Calculated properties

F3 Li1 Pb1 in No. 160 by DFT (PBEsol) → calculated Eg^dir 4.134 eV
At2 Zn1 in No. 137 by PET-MAD-S 1.6+D3(BJ) (machine-learned potential) → elastic stiffness c44 9.34 GPa, νH 0.336
Hf3 P4 Sb2 Sr3 in No. 2 by DFT (PBEsol) → compression modulus 71 GPa
Ga2 Mg1 N4 Pb1 in No. 25 by TASK (remark: doubtful) → mh* (harmonic average over directions) 1.263 m_0
Ag1 Au1 Se2 in No. 12 by r2SCAN meta-GGA → calculated density 8.276 g cm⁻³, mean nearest-neighbour (NN) spacing 2.519 angstrom, unit-cell edge length a 8.014 angstrom, b lattice parameter 3.720 angstrom, lattice parameter c 6.771 angstrom, lattice angle β of the conventional cell 113.1 deg
CaZrO3 in R-3c by evGW@r2SCAN → calculated bandgap 6.3 eV
RbLiSnCl6 in P312 by HISS → calculated bandgap 5.1 eV
B2 PdAl in No. 221 by DFT (PBEsol) → N(E) within ~0.4 eV of EF 0.313 states/eV per atom
La1 Lu1 S2 in No. 160 by rSCAN → enthalpy of formation -2.2 eV atom⁻¹
Cs1 I4 K1 Pd1 in No. 47 by WC (remark: doubtful: it includes the strain energy of another functional's geometry) → enthalpy of formation -1.1 eV atom⁻¹
Sc6BiSbPS3 in C2 by MGGAC → calculated bandgap 0.0 eV
TiNi in P4/nmm by AM05 → calculated bandgap 0.0 eV; vs experimental value: TiNi (austenite, Pm-3m): band gap 0 eV (metallic, no gap)
Ag1 Pt1 Ta1 Zn1 in No. 119, on the lattice of TaRhPtZn by HSE06 hybrid DFT → softest optical mode frequency at q = 0 (negative if unstable) 128.3 cm⁻¹
Cu3 Ni1 in No. 139 by WC → volume per atom 11 Å³ per atom
Cu1 Ni1 Pd1 Si1 in No. 119 by DFT-LDA → N(E) within ~0.2 eV of EF 0.401 states/eV per atom, average band velocity magnitude at EF 6.397 10⁵ m/s
perovskite KZnF3 in No. 221, +3% biaxial strain in the (001) plane by r2SCAN meta-GGA → calculated density 3.882 g cm⁻³, mean nearest-neighbour (NN) spacing 2.204 angstrom, minimum first-shell distance around Zn 1.985 angstrom, longest Zn bond length in the first coordination shell 2.086 angstrom, ε⊥ (normal to the (001) plane) -1.998 %; vs experimental value: unstrained KZnF3 (cubic perovskite, Pm-3m): density 4.024 g/cm³ (295 K, X-ray density)
C1 Pd1 Sc3 in No. 140 by DFT (PBEsol) → enthalpy of formation -0.6 eV atom⁻¹
Bi1 La1 O2 Se1 in No. 11, +3% uniaxial strain along [001] by r2SCAN meta-GGA (remark: without LO-TO splitting) → highest optical phonon frequency at Γ 422 cm⁻¹
Mo1 N6 Ti5 in No. 123 by PET-OMat-S (machine-learned potential) (remark: without LO-TO splitting) → highest optical phonon frequency at Γ 566 cm⁻¹
F1 In1 O3 Sr2 in No. 129 by HISS → calculated bandgap 4.4 eV
C1 Ge1 Si1 in No. 164 by DFT (PBEsol) (remark: without LO-TO splitting) → highest optical phonon frequency at Γ 910 cm⁻¹
P1 Rb1 Zn1 in No. 194 by DFT (PBEsol) → enthalpy of formation -0.4 eV atom⁻¹
rhombohedral WS2, +1% uniaxial strain along [11-20] by r2SCAN+D3(BJ) → softest optical mode frequency at q = 0 (negative if unstable) 297.7 cm⁻¹, isotropic average of the lattice thermal conductivity tensor at 300 K 125.8 W/(m K), 300 K lattice thermal conductivity (LTC) transverse to the c axis 187.0 W/(m K), Tr(κL)/3 at 300 K with zero isotopic mass variance 170.6 W/(m K); vs experimental value: unstrained WS2 (P63/mmc): thermal conductivity 53 W/(m K) (bilayer), thermal conductivity 124 W/(m K) (in the basal plane, 295 K)
Mo3 N4 V1 in No. 187 by DFT-LDA → N(E) within ~0.2 eV of EF 0.373 states/eV per atom